| Crystal | Symmetry | System | Theory | Remark | Result | expt. |
|---|---|---|---|---|---|---|
| rhombohedral magnesium cadmium mercury oxide Mg2CdHg3O6 | R3, No. 146 | +1% biaxial strain in the (0001) plane | r²SCAN+rVV10 | - | average volume per atom 15.1 Å^3/atom | - |
| rhombohedral hafnium titanium oxide Hf2Ti3O10 | R-3m, No. 166 | - | RPBE | - | ΔH_f -2.88 eV atom⁻¹ | - |
| triclinic C2FeN2S2 | P-1, No. 2 | +1.6% biaxial strain in the (001) plane | optB88-vdW | - | magnetic moment 0.00 Bohr magnetons per atom | - |
| hexagonal C2GeTi4Zn | P-6m2, No. 187 | - | PET-OMat-S (machine-learned potential) | - | ΔH_f -0.72 eV atom⁻¹ | - |
| BrCl2CsPb perovskite | P4/mmm, No. 123 | +2.25% uniaxial strain along [001] | GW (G₀W₀@PBE) | - | calculated lowest direct band-gap energy E_dir 2.697 eV | unstrained BrCl2CsPb (alloy, Pnma): band gap 2.88 eV |
| rhombohedral potassium manganese palladium oxide K2Mn3PdO6 | R-3m, No. 166 | - | PBE+U | - | maximum local spin moment 3.680 μ_B | - |
| Sr2Ca2Sb2O | Imm2 | - | PBE | without LO-TO splitting | maximum zone-center phonon frequency (no LO-TO splitting) 345 cm^-1 | - |
| tetragonal barium titanium oxide Ba3TiO5 | I4/mcm, No. 140 | - | LDA+U | - | average volume per atom 16.6 Å^3/atom | - |